Calculated properties

At the r2SCAN+rVV10 level, Ba5CdSb2 (space group #140) shows a largest atomic moment of 0.14 μB, a magnetisation of 0.02 T, a size of the spin polarisation at Fermi level of 33 % and a lead of parallel spins over the best other order of 31 meV per magnetic atom.

At the r2SCAN+U level, LiNi2O4 (space group #74) shows a largest atomic moment of 0.95 μB, a magnetisation of 0.18 T and a lead of parallel spins over the best other order of 3 meV per magnetic atom.

According to r2SCAN+rVV10, CrSeS (space group #12) has a largest atomic moment of 2.78 μB, a magnetisation of 0.00 T and a lead of parallel spins over the best other order of -27.2 meV per magnetic atom.

At the r²SCAN level, infinite-layer SrFeO2 (space group P4/mmm) shows a largest atomic moment of 3.30 μB, a magnetisation of 0.00 T and a lead of parallel spins over the best other order of -141 meV per magnetic atom. In experiments on it, the ordered moment is 3.6 μB (for Fe, at 10 K, by neutron diffraction, on a powder).